Compound & Symmetry & System & Method & Remark & top zone-centre optical mode [cm-1] & observed \\
\hline
α-hexaboron monoxide & - & -2% biaxial strain in the (0001) plane & DFT-PBEsol & without LO-TO splitting & 1186 & - \\
rock-salt magnesium monoxide & - & - & PET-OMAD-S (machine-learned potential) & without LO-TO splitting & 399 & highest zone-centre phonon 396.5 cm⁻¹ (rocksalt, single crystal, 295 K, infrared reflectance) \\
PbFCl-type CaFCl & - & at 4 GPa & DFT-PBEsol & without LO-TO splitting & 360 & - \\
TaNbMo$_{2}$ & #225 & - & DFT-PBEsol & without LO-TO splitting & 250 & - \\
rock-salt ScSb & Fm-3m & - & PET-OMAD-S (machine-learned potential) & without LO-TO splitting & 214 & - \\
CsO3Br & R3m & - & DFT-PBEsol & without LO-TO splitting & 776 & - \\
B1 caesium bromide & - & - & PET-OMAD-S (machine-learned potential) & without LO-TO splitting & 71 & CsBr (Pm-3m): highest zone-centre phonon 76.39 cm⁻¹ (measured phonon dispersion) \\
antifluorite sodium monoxide & - & - & DFT-PBE & without LO-TO splitting & 268 & - \\
CaRh2P2 & I4/mmm & - & DFT-PBEsol & without LO-TO splitting & 423 & - \\
CdO & Fm-3m & - & DFT-PBEsol & without LO-TO splitting & 259 & highest zone-centre phonon 262 cm⁻¹ (rocksalt, infrared measurements) \\
γ-CuBr & F-43m & at 2 GPa & DFT-PBEsol & without LO-TO splitting & 161 & CuBr (F-43m) at ambient pressure: highest zone-centre phonon 135 cm⁻¹ (77 K, inelastic neutron scattering) \\
CaAl$_{2}$C$_{2}$ & #164 & - & PET-OMat-S (machine-learned potential) & without LO-TO splitting & 570 & - \\
K$_{4}$ZnAs$_{2}$ & #166 & -1% biaxial strain in the (0001) plane & PET-MAD-S 1.6 (machine-learned potential) & without LO-TO splitting & 334 & - \\
La$_{3}$ScN & #221 & - & PET-MAD-S 1.6 (machine-learned potential) & without LO-TO splitting & 208 & - \\
WIr$_{2}$Cu & #123 & - & PET-MAD-S 1.6 (machine-learned potential) & without LO-TO splitting & 223 & - \\
HfZn3 & Fm-3m & - & DFT-r2SCAN & without LO-TO splitting & 188 & - \\